Pt5Ag (P4/mmm), (100) biaxial strain, ε = +1.6%
functional: DFT-HSE06
calculated electronic band gap: 0.00 eV

CoRh2Te2Se2 (Imma)
functional: DFT-HSE06
calculated electronic band gap: 0.00 eV

AgC2N3 (Cmcm), +1% [001] uniaxial strain
functional: DFT-HSE06
calculated electronic band gap: 4.07 eV

Sc3Ag3Te2Se4 (C2/m), +3.38% shear strain between [001] and [010]
functional: DFT-HSE06
calculated electronic band gap: 1.23 eV

PoSe2 (R-3m), uniaxial ε_[1-100] = +3%, ε⊥ = 0
functional: DFT (LDA)
calculated electronic band gap: 0.00 eV

ordered Sc0.5Ga0.25Al0.25N (I-4)
functional: DSH
calculated electronic band gap: 4.63 eV

Ta5Ru (Cmmm)
functional: DFT-HSE06
calculated electronic band gap: 0.00 eV

CaYB2O6 (R-3)
functional: OFR2
calculated electronic band gap: 0.00 eV

ordered Mg0.5Zn0.5S0.5Se0.5 (Pm), (001) biaxial strain, ε = -0.8%
functional: GW (G0W0 from r2SCAN)
calculated electronic band gap: 3.62 eV

Ba2Li3Se2Te2 (I4/mmm)
functional: DFT-HSE06
calculated electronic band gap: 0.00 eV

CoNi2Cu2 (P-3m1)
functional: PBEsol+DMFT
calculated electronic band gap: 0.00 eV

Ga3B2As4Sb (Cm), same cell size and shape as In3B2As4Sb
functional: DFT-HSE06
calculated electronic band gap: 0.68 eV

KBiHfTiO6 (F-43m)
functional: QSGW
calculated electronic band gap: 2.73 eV

Pb2SnCdTe4 (R3m), R3m site ordering, fraction of unlike pairs = 20%
functional: MS-B86bl
calculated electronic band gap: 0.21 eV

Cu2CdSnSe4 (Fmm2)
functional: vdW-DF-C09
calculated electronic band gap: 0.00 eV
lab value: Cu2CdSnSe4 (stannite, I-42m): band gap = 0.94 eV (300 K, direct, average or recommended value)

Cs2HfF6 (Fm-3m)
functional: DFT-HSE06
calculated electronic band gap: 9.57 eV

chalcopyrite CdGeAs2 (I-42d)
functional: vdW-DF-C09
calculated electronic band gap: 0.00 eV
lab value: band gap = 0.53 eV

Ba5Hf4Se13 (I4/mmm), on the lattice of Ba5Hf4S13
functional: DFT-r2SCAN
remark: doubtful: the gap is so narrow that the bands may be crossed or inverted
calculated electronic band gap: 0.12 eV

SbPSe (P4/nmm)
functional: PBEsol+SOC
calculated electronic band gap: 0.00 eV

Bi2Ge3O9 (P63/m)
functional: DFT-HSE06
calculated electronic band gap: 4.49 eV

Ir5Ni3 (Cmmm)
functional: DFT-PBEsol
calculated electronic band gap: 0.00 eV

ordered ZrS0.5Se1.25Te0.25 (P3m1), (0001) biaxial strain, ε = -0.5%
functional: DFT (LDA)
calculated electronic band gap: 0.00 eV

Cd2SnO4 (Fddd)
functional: DFT-HSE06
calculated electronic band gap: 1.88 eV

MnCoAl2 (P4/mmm)
functional: DFT-HSE06
calculated electronic band gap: 0.00 eV